Crystal	Space group	experimental value	Method	Remark	Result
tetragonal BaCrRuH₇	P4₂/mmc	-	DFT-r2SCAN	-	largest atomic magnetic moment 2.43 μB; volume magnetization μ0M 0.31 T; absolute DOS spin polarization at EF 100 %; lowest energy among non-FM spin configurations, referenced to FM 6 meV per magnetic atom
rhombohedral CaRu₂Si	R3̄m	-	DFT-r2SCAN	-	largest atomic magnetic moment 0.71 μB; volume magnetization μ0M 0.00 T; absolute DOS spin polarization at EF 0.0 %; lowest energy among non-FM spin configurations, referenced to FM -10 meV per magnetic atom
rhombohedral CdCoTc₂O₆	R3	-	r2SCAN+U	-	largest atomic magnetic moment 2.58 μB; volume magnetization μ0M 0.31 T; lowest energy among non-FM spin configurations, referenced to FM -147 meV per magnetic atom
monoclinic K₂CoO₃	C2/m	-	r2SCAN+rVV10	-	largest atomic magnetic moment 2.69 μB; volume magnetization μ0M 0.00 T; lowest energy among non-FM spin configurations, referenced to FM -105 meV per magnetic atom
quadruple perovskite LaMn₇O₁₂	C2/m	ordered moment 3.86 μB (monoclinic quadruple perovskite I2/m, for Mn, 1.5 K, neutron powder diffraction), net moment 0.2 μB/atom (a remanent moment, at a low temperature, by magnetisation measurements, on a polycrystal)	r2SCAN+U	-	largest atomic magnetic moment 3.53 μB; volume magnetization μ0M 1.55 T; absolute DOS spin polarization at EF 100 %; lowest energy among non-FM spin configurations, referenced to FM 19 meV per magnetic atom
monoclinic NaNi₂F₆	C2	-	r2SCAN+rVV10	-	largest atomic magnetic moment 1.76 μB; volume magnetization μ0M 0.00 T; lowest energy among non-FM spin configurations, referenced to FM -15 meV per magnetic atom
TlFeOF2	Imma	-	r2SCAN+U	-	largest atomic magnetic moment 3.81 μB; volume magnetization μ0M 0.00 T; lowest energy among non-FM spin configurations, referenced to FM -240 meV per magnetic atom
cubic Mn₂NbSn	Fm3̄m	-	DFT-r2SCAN	-	largest atomic magnetic moment 3.50 μB; volume magnetization μ0M 0.96 T; absolute DOS spin polarization at EF 34 %; lowest energy among non-FM spin configurations, referenced to FM 116.2 meV per magnetic atom
rhombohedral Co₃Fe₆Ga₃O₁₆	R3m	-	r2SCAN+U	-	largest atomic magnetic moment 3.99 μB; volume magnetization μ0M 0.00 T; lowest energy among non-FM spin configurations, referenced to FM -108 meV per magnetic atom
tetragonal GdBi(PO₄)₂	I4̄m2	-	DFT-r2SCAN	the magnetic order is undecided	largest atomic magnetic moment 6.89 μB; volume magnetization μ0M 0.53 T; lowest energy among non-FM spin configurations, referenced to FM 0.0 meV per magnetic atom
rhombohedral Ca₄FeO₅	R3̄m	-	r2SCAN+rVV10	the magnetic order is undecided	largest atomic magnetic moment 3.52 μB; volume magnetization μ0M 0.37 T; lowest energy among non-FM spin configurations, referenced to FM 0.0 meV per magnetic atom
orthorhombic CaScMoO₄	Imma	-	r2SCAN+U	-	largest atomic magnetic moment 1.77 μB; volume magnetization μ0M 0.00 T; lowest energy among non-FM spin configurations, referenced to FM -43 meV per magnetic atom
tetragonal EuAlBO₄	I4̄	-	DFT-r2SCAN	-	largest atomic magnetic moment 6.79 μB; volume magnetization μ0M 0.96 T; lowest energy among non-FM spin configurations, referenced to FM 1 meV per magnetic atom
rhombohedral Co₂FeSbO₆	R3	-	r2SCAN+U	-	largest atomic magnetic moment 3.97 μB; volume magnetization μ0M 0.00 T; lowest energy among non-FM spin configurations, referenced to FM -30 meV per magnetic atom
Cs3CoFeO5	Ama2	-	r2SCAN+U	-	largest atomic magnetic moment 3.49 μB; volume magnetization μ0M 0.00 T; lowest energy among non-FM spin configurations, referenced to FM -385 meV per magnetic atom
orthorhombic CeIrGe	Pnma	-	DFT-r2SCAN	the magnetic order is undecided	largest atomic magnetic moment 0.78 μB; volume magnetization μ0M 0.00 T; absolute DOS spin polarization at EF 0.0 %; lowest energy among non-FM spin configurations, referenced to FM -4 meV per magnetic atom